DFT results

formula	symmetry	system	functional	remark	result	experiment
Hg3Zn3S2Te4	P3m1	-	HISS	-	CBM effective mass 0.09 m0	-
TiGeO4	I-4m2, No. 119	-1.2% biaxial strain in the (110) plane	SevenNet-l3i5 (machine-learned potential)	without LO-TO splitting	highest phonon wavenumber at q = 0 (without LO–TO splitting) 687 cm-1	-
LaPdZnPb2	I-4m2, No. 119	-	HSE06 hybrid DFT	-	E_f -0.5 eV per atom	-
Tl2BaSn2Te4	C2/m	+1.5% uniaxial strain along [010]	DFT (PBEsol)	-	mean atomic volume 35 Å^3/atom	-
ordered HfPtZn0.5Hg0.5	P-1, No. 2	-	DFT (PBEsol)	-	DOS within ~0.4 eV of EF 0.410 states/eV per atom; frequency of the highest optical mode at Γ in the computed cell 203.6 cm-1	-
Ti5HfN6	P-3m1, No. 164	-	AM05	-	DOS within ~0.4 eV of EF 0.387 states/eV per atom	-
ZrIr2Pt	P4/mmm, No. 123	-	DFT-LDA	-	DOS within ~0.2 eV of EF 0.491 states/eV per atom; average band velocity magnitude at EF 5.813 10⁵ m/s	-
In2CoNiSb2	R3m, No. 160	-1% biaxial strain in the (10-10) plane	r2SCAN meta-GGA	-	mean atomic volume 19 Å^3/atom	-
Nb2AlN	P63/mmc, No. 194	-	DFT-LDA	-	DOS within ~0.2 eV of EF 0.280 states/eV per atom	-
Sc2AlN3	C2/m, No. 12	+0.75% shear strain between [010] and [100]	r2SCAN meta-GGA	without LO-TO splitting	highest phonon wavenumber at q = 0 (without LO–TO splitting) 765 cm-1	-
Ba3PtO4	I4/mmm, No. 139	-	MACE-MPA-0 (machine-learned potential)	-	stiffness matrix element C11 169.0 GPa; stiffness matrix element C12 92.81 GPa; stiffness matrix element C13 24.69 GPa; stiffness matrix element C33 91.19 GPa; stiffness matrix element C44 0.14 GPa	-
K2ScH5	P4/mmm, No. 123	-	BLYP	-	⟨ε∞⟩ 2.734; orientationally averaged refractive index in the long-wavelength limit 1.654; double refraction (ne − no) 0.125	-
ordered In0.125Ga0.875Se0.75S0.25	P3m1, No. 156	+2% uniaxial strain along [11-20], other dimensions held	r²SCAN+D3(BJ)	without LO-TO splitting	highest phonon wavenumber at q = 0 (without LO–TO splitting) 322 cm-1	-
ordered In0.6Al0.4P0.2As0.8	R3m, No. 160	-	TASK	-	hole effective mass (harmonic mean over directions) 0.223 m0	-
Li2SiSSe2	Imm2, No. 44	-	rev-vdW-DF2	-	computed minimum direct band gap 0.516 eV	-
zinc blende GaN	F-43m, No. 216	+3% uniaxial strain along [111], other dimensions held	DFT-LDA	-	energy difference ΔE with respect to the unstrained lattice 12.06 meV per atom; stress along the uniaxial loading direction (positive for tension) 11.34 GPa	-
CuV2O6	P-1, No. 2	+1% uniaxial strain along [001]	DFT (PBEsol)	-	net magnetization 0.1 Bohr magnetons per atom	-
Y3Ru2In	P4/mmm	+2% biaxial strain in the (110) plane, other dimensions held	r2SCAN meta-GGA	without LO-TO splitting	highest phonon wavenumber at q = 0 (without LO–TO splitting) 207 cm-1	-
Na2YInO4	P2/m, No. 10	on the lattice of Na2YBiO4	r2SCAN meta-GGA	-	static εr 17	-
SrSnSeO6	P312	-	PBE0-1/3	-	mean atomic volume 13 Å^3/atom	-
ordered Rb0.5Li0.5Br	Immm, No. 71	+1.5% uniaxial strain along [100]	vdW-DF2	-	mean atomic volume 33 Å^3/atom	unstrained Rb0.5Li0.5Br (Cmcm): volume = 31.56 Å³/atom (diffraction)
Sr2LiO2Br	R-3m, No. 166	-	SevenNet-l3i5 (machine-learned potential)	-	bulk modulus B0 47 GPa	-
ZnSnSeO6	P312, No. 149	-	DFT (PBEsol)	-	E_f -1.1 eV per atom	-
ordered Al0.5Ga1.5CO	Fmm2, No. 42	-	RPA@r²SCAN	-	E_f -1.0 eV per atom	-
MnRu2Bi	Fm-3m, No. 225	-	SevenNet-0 (machine-learned potential)	-	softest optical mode frequency at q = 0 (negative if unstable) 104.5 cm-1	-
ordered InAl0.5Ga0.5BAs3	P1, No. 1	-	r2SCAN meta-GGA	-	computed minimum direct band gap 0.696 eV	-
ordered VTa0.5Nb0.5N2	P3m1, No. 156	-	HSE06 hybrid DFT	doubtful: it includes the strain energy of another functional's geometry	E_f -0.9 eV per atom	-
Au3Cu5	Cmmm, No. 65	at 12 GPa	HSE06 hybrid DFT	-	DOS within ~0.2 eV of EF 0.215 states/eV per atom	-
NaLi2As	Fm-3m, No. 225	-	vdW-DF-cx	-	hole effective mass (harmonic mean over directions) 0.279 m0; G_VRH 22.71 GPa; aggregate Young's modulus Y (VRH) 54.83 GPa; stiffness matrix element C11 59.26 GPa; stiffness matrix element C12 17.16 GPa	-
Ni2PdO4	Cmmm, No. 65	-	r2SCAN meta-GGA	-	lattice constant a 5.859 angstrom; lattice constant b 8.413 angstrom; c-axis lattice parameter 2.993 angstrom; mass per unit volume 6.479 g/cm3; mean distance to the closest neighbouring atom 2.024 angstrom	-
MgScRh4	F-43m	on the lattice of MgLaRh4	HSE12+SOC	-	DOS within ~0.2 eV of EF 0.601 states/eV per atom	-
CdPbGeO4	Pmc21, No. 26	+0.8% biaxial strain in the (100) plane	DFT (PBEsol)	-	DOS within ~0.4 eV of EF 0.132 states/eV per atom; energy difference ΔE with respect to the unstrained lattice 0.506 meV per atom; average of the two in-plane principal stresses (tension taken as positive) 0.774 GPa	-